Calculated properties

tetragonal Cs$_{3}$Ag$_{2}$Cl$_{3}$Br$_{2}$ (space group I4/mmm, No. 139) by hybrid DFT (HSE06) → a-axis length 5.245 Å, c lattice constant 27.64 Å, crystallographic density D$_{x}$ 3.847 g/cc, average nearest-neighbor distance 3.016 Å, shortest interatomic distance d$_{min}$ 2.544 Å
monoclinic Cu$_{2}$CdGeS$_{2}$Se$_{2}$ (space group C2, No. 5) by DFT (r2SCAN) → a-axis length 12.09 Å, lattice constant b 5.629 Å, c lattice constant 5.641 Å
chalcopyrite CuAlS2 (space group I-42d) by PET-OMat-S (machine-learned potential) → volume 19 Å3/atom; vs expt.: volume = 18.57 Å³/atom (diffraction)
monoclinic tantalum chromium molybdenum carbide (TaCrMo$_{4}$C$_{4}$) (space group P2/m, No. 10) by DFT (r2SCAN) → formation energy -0.2 eV per atom
tetragonal Au-Cu compound AuCu$_{2}$ (space group I4$_{1}$/amd, No. 141), (001) surface plane, 23.0 Å thick by v2-sregTM → near-Fermi-level density of states (DOS, window half-width ≈ 0.2 eV) 0.302 states/eV per atom
hexagonal Y-Ir-Al compound Y$_{2}$IrAl$_{3}$ (space group P6$_{3}$/mmc, No. 194), substitutional La impurity at the Y site (La$_{\mathrm{Y}}$), 1 out of 12 by DFT (LDA) → near-Fermi-level density of states (DOS, window half-width ≈ 0.4 eV) 0.627 states/eV per atom
rhombohedral lithium lanthanum iron oxide (LiLa$_{2}$FeO$_{6}$) (space group R-3, No. 148), substitutional Sr impurity at the La site (Sr$_{\mathrm{La}}$), 1 out of 8 by DFT (r2SCAN) (remark: not the ground state) → a-axis length 5.445 Å, c lattice constant 13.08 Å, average distance from the impurity site to the 9 nearest atoms 2.679 Å, atomic volume change ΔΩ/Ω$_{0}$ -0.117 %
hexagonal rubidium gold telluride (RbAuTe) (space group P6$_{3}$/mmc, No. 194) by DFT (r2SCAN) → computed bandgap 0.0 eV
rubidium titanium selenide (RbTiSe$_{2}$), (001)-oriented slab, roughly 8 angstroms thick, using the ordered phase's crystallographic axes by DFT (LDA) → IP 4.0 eV
Mn6CoPt (space group P4/mmm), neutral Mn vacancy (next to 2 Co, 8 Mn and 2 Pt), 32-atom cell, from the pure elements by MACE-MPA-0 (machine-learned potential) → ΔE$_{f}$ 1.8 eV
Cr-Rh compound CrRh$_{8}$, (100)-oriented slab, approximately 8 Å thick, {110} in cubic notation, with iridium replacing the outermost rhodium by DFT (LDA) → near-Fermi-level density of states (DOS, window half-width ≈ 0.2 eV) 1.266 states/eV per atom
tetragonal La-Y-Al compound La$_{14}$YAl (space group P4/mmm, No. 123), neutral La vacancy (V$_{\mathrm{La}}$) (site 3 of 5), simulation box of 32 atoms by HSE12 → near-Fermi-level density of states (DOS, window half-width ≈ 0.4 eV) 1.137 states/eV per atom
orthorhombic CsNa$_{2}$H$_{2}$F (space group Immm, No. 71) by DFT-PBEsol → speed of sound (shear waves, polycrystal) 2.117 km/s, θ$_{D}$ from elastic constants 265.4 K
rhombohedral lead aluminum tantalum oxide (Pb$_{2}$AlTaO$_{6}$) (space group R-3, No. 148), neutral Ta antisite on the Pb site (Ta$_{\mathrm{Pb}}$), simulation box of 40 atoms by DFT (r2SCAN) → net μ$_{spin}$ per cell 3 Bohr magnetons, maximum spin magnetic moment on a single atom 1.215 Bohr magnetons
tetragonal Y-Hf-Ru compound YHf$_{4}$Ru$_{5}$ (space group P4/mmm, No. 123), (101) surface plane, 12.7 Å thick by r²SCAN+SOC (remark: doubtful: it includes the strain energy of another functional's geometry) → surface formation energy 2.7 J/m2
trigonal ordered Mg$_{0.375}$Cd$_{0.25}$Zn$_{0.375}$O (space group P3m1, No. 156), neutral Zn vacancy (V$_{\mathrm{Zn}}$) (site 2 of 3), simulation box of 48 atoms by DFT (r2SCAN) (remark: doubtful: the moment doesn't fit the electron count, so bands are partly filled on this k-mesh) → net μ$_{spin}$ per cell 1.509 Bohr magnetons, maximum spin magnetic moment on a single atom 0.358 Bohr magnetons
monoclinic SiSe$_{2}$ (space group P2$_{1}$/c, No. 14), substitutional Ir impurity at the Si site (Ir$_{\mathrm{Si}}$) (site 2 of 2), 1 out of 8 by rVV10 → energy of substitution 2.2 eV
tetragonal V-Ni-Cu compound V$_{2}$NiCu (space group P4/mmm, No. 123), neutral vanadium antisite on the Ni site, simulation box of 36 atoms by hybrid DFT (HSE06) → near-Fermi-level density of states (DOS, window half-width ≈ 0.4 eV) 0.715 states/eV per atom
triclinic gold silver indium antimonide (Au$_{5}$Ag$_{2}$In$_{6}$Sb$_{2}$) (space group P1, No. 1) by DFT-PBEsol → near-Fermi-level density of states (DOS, window half-width ≈ 0.4 eV) 0.315 states/eV per atom
tetragonal Zr-Rh-Au compound Zr$_{2}$Rh$_{2}$Au (space group P4/mbm, No. 127), (100) surface plane, 7.3 Å thick by DFT-PBEsol (remark: doubtful: the cells may differ in a second way, such as a distortion that only some of them made, so their differences needn't come from the stated change) → work function Φ 3.9 eV
cubic Pt-In compound Pt$_{7}$In (space group Fm-3m, No. 225), substitutional Sn impurity at the In site (Sn$_{\mathrm{In}}$), 1 out of 4 by DFT (r2SCAN) → a-axis length 7.956 Å, average distance from the impurity site to the 12 nearest atoms 2.814 Å, atomic volume change ΔΩ/Ω$_{0}$ 0.155 %
orthorhombic ordered AlP$_{0.75}$As$_{0.25}$ (space group Amm2, No. 38), neutral P antisite on the Al site (P$_{\mathrm{Al}}$) (site 1 of 5), 32-atom cell, μ$_{i}$ = μ$_{i}$(pure element) by DFT-PBEsol → ΔE$_{f}$ 2.8 eV
MgLa2FeSeS5 (space group P1) by MACE-MPA-0 (machine-learned potential) → volume 21 Å3/atom
hexagonal zirconium rhodium germanide (ZrRh$_{3}$Ge$_{2}$) (space group P6$_{3}$/mmc, No. 194), neutral Ge antisite on the Rh site (Ge$_{\mathrm{Rh}}$) (11-fold site), 36-atom cell, μ$_{i}$ = μ$_{i}$(pure element) by DFT-PBEsol → ΔE$_{f}$ 2.0 eV